First-principles data

EuBO3 in R-3c was studied in DFT (r2SCAN), where its volume per atom equals 13 Å^3/atom. Experiment gives EuBO3 (P-1) a volume of 11.64 Å³/atom (diffraction). Within DFT-PBE, half-Heusler ScPtSb in F-43m is found to have a ΔEf of -1.2 eV/atom. MgIn2Po4 in R-3m was studied in r2SCAN+rVV10, where its ΔEf equals -0.4 eV/atom. Within DFT (r2SCAN), LaRh3 in No. 166 is found to have a volume per atom of 18 Å^3/atom. Experimentally, it has a volume of 18.06 Å³/atom (diffraction). ZnMnVO4 in No. 74 was studied in r2SCAN+U, where its magnetic moment per atom equals 0.9 μ_B/atom. Within r2SCAN+rVV10, TaTe2Cl6 in No. 12 is found to have a ΔEf of -1.2 eV/atom. Within DFT (r2SCAN), LiInO2 in Fd-3m is found to have a G-modulus of 48 GPa and a Young modulus of 125 GPa. Within r2SCAN+rVV10, NiZrS2 in C2/m is found to have a volume per atom of 17 Å^3/atom.